Simulation summary

When Ag4 Sc4 Se1 Te7 (space group R3m, rhombohedral) is calculated with LDA, the calculated min. direct gap is 0.504 eV.
When Au1 Cd1 S2 Tl1 (space group P2/c, monoclinic) is calculated with evGW@r2SCAN, the calculated min. direct gap is 2.272 eV.
When As3 Ge2 P1 Zn2 (space group C2, monoclinic) is calculated with M06, the calculated min. direct gap is 1.753 eV.
We ran HSE on arsenopyrite-type RhSb2 (-2.4% uniaxial strain parallel to [100]) and found that its calculated min. direct gap is 0.366 eV.
When Li2MoTe4 (space group I-42m) is calculated with rev-vdW-DF2 (remark: doubtful: the gap is so narrow that the bands may be crossed or inverted), the calculated min. direct gap is 0.559 eV.
We ran HSE on Cd1 Se3 Zn2 (space group Cmc21, orthorhombic) and found that its calculated min. direct gap is 2.036 eV.
When C4O2Se4 (space group P21/c) (+1.5% biaxial strain in the (010) plane, other dimensions held) is calculated with DD-RSH-CAM, the calculated min. direct gap is 4.798 eV.
We ran LDA on Ga3 S1 Se2 (space group P3m1, trigonal) (under 3 GPa pressure) and found that its calculated min. direct gap is 0.918 eV.
When Ge2 O8 Ta1 Y1 (space group I-4m2, tetragonal) (+4.5% uniaxial deformation along [001], cell otherwise fixed) is calculated with LDA, the calculated min. direct gap is 2.987 eV.
When Hf1 Pt1 S3 Te1 (space group P3m1, trigonal) (+4.5% uniaxial deformation along [0001], cell otherwise fixed) is calculated with HSE, the calculated min. direct gap is 1.420 eV and the median energy of optical excitations is 3.520 eV.
We ran PBE0 on Ga3 In1 P1 Sb3 (space group Amm2, orthorhombic) (biaxial ε_∥ = -3%, (100) plane) and found that its calculated min. direct gap is 1.166 eV and its median energy of optical excitations is 4.823 eV.
When C2H6Hg (space group P21/c) is calculated with ωB97X, the calculated min. direct gap is 9.854 eV.
In experiments on LuI3 (R-3), the band gap is 4.2 eV. We ran r2SCAN+D3(BJ) on LuI3 (space group P63/m) and found that its calculated min. direct gap is 2.728 eV.
We ran HSE06@PBE on Al5 In1 Sb6 (space group Pm, monoclinic) (biaxial ε_∥ = +1%, (001) plane) and found that its calculated min. direct gap is 1.629 eV.
When C4H2N4S4 (space group C2/c, monoclinic) is calculated with DD-RSH-CAM, the calculated min. direct gap is 6.151 eV.
When Al2 La1 Lu1 O6 (space group P-3m1, trigonal) (under 20 GPa pressure) is calculated with HSE, the calculated min. direct gap is 5.924 eV.
When Br3 Ca1 In1 (space group R3m, rhombohedral) is calculated with HSE, the calculated min. direct gap is 4.500 eV, the polycrystalline shear modulus in the Voigt-Reuss-Hill approximation is 8.10 GPa, the Hill-averaged Young's modulus is 20.94 GPa, the elastic tensor component C11 is 28.40 GPa, the elastic tensor component C12 is 11.52 GPa and the elastic tensor component C13 is 12.25 GPa.
When As1 Na6 P1 S8 (space group Pm, monoclinic) (+2% uniaxial strain parallel to [001]) is calculated with PBE0, the calculated min. direct gap is 4.143 eV.
Experiment gives CuN3 (I41/a) a band gap of 4.17 eV. When CuN3 (space group I41/amd) is calculated with MS2, the calculated min. direct gap is 0.959 eV.
When Pb2ZrO2Se2 (space group I4/mmm) (+3% uniaxial strain along [110], other dimensions held) is calculated with SOGGA, the calculated min. direct gap is 1.552 eV.
In the lab, unstrained Se (P3221) shows a smallest direct gap of 1.95 eV (at an unstated temperature). When Se (space group C2221, orthorhombic) (+1% uniaxial deformation along [100], cell otherwise fixed) is calculated with evGW0@r2SCAN, the calculated min. direct gap is 2.252 eV.
We ran GGA-PBEsol on B1 Be2 H2 K1 O3 (space group R32, rhombohedral) (with the lattice vectors of KBe2BO3F2) and found that its calculated min. direct gap is 4.808 eV.
When Cd1 Pb3 S4 (space group P-43m, cubic) is calculated with TASK, the calculated min. direct gap is 2.561 eV.
In experiments on BaO (NaCl type, Fm-3m), the smallest direct gap is 3.98 eV (single crystal, 2 K, direct gap at X point). We ran r2SCAN+rVV10 on NiAs-type BaO (space group P63/mmc) and found that its calculated min. direct gap is 2.867 eV.
When Au1 Cs2 H5 (space group I4mm, tetragonal) (biaxial ε_∥ = -3%, (001) plane) is calculated with GGA-PBEsol, the calculated min. direct gap is 1.175 eV.
When Ba1 S4 Sr1 Zr1 (space group P21/m, monoclinic) is calculated with PBEsol0, the calculated min. direct gap is 3.946 eV.
Measurements on unstrained Cd1 Cu2 S4 Si1 (orthorhombic, Pmn21) find a band gap of 2.45 eV. When Cd1 Cu2 S4 Si1 (space group Pmn21, orthorhombic) (biaxial ε_∥ = -0.75%, (010) plane) is calculated with HSE, the calculated min. direct gap is 2.424 eV, the strain-induced change in total energy is 0.802 meV atom⁻¹ and the half-trace of the in-plane stress tensor (compression negative) is -1.005 GPa.
We ran mBEEF on Ag1 As2 Na5 S8 (space group Pm, monoclinic) and found that its calculated min. direct gap is 2.224 eV.
When Pb1 Se1 Te3 Zn3 (space group Amm2, orthorhombic) is calculated with HSE, the calculated min. direct gap is 1.897 eV.
We ran evGW0@r2SCAN on orthorhombic AgCNS (space group Pnnm) (-1% uniaxial strain along [001]) and found that its calculated min. direct gap is 4.064 eV.
When Pb3MoO6 (space group C2/m) (-3% biaxial strain in the (001) plane) is calculated with HSE12s, the calculated min. direct gap is 2.155 eV and the median energy of optical excitations is 5.872 eV.
When LuOBr (space group Pmmn) (on the lattice of ScOBr) is calculated with HSE06+D3(BJ), the calculated min. direct gap is 5.556 eV.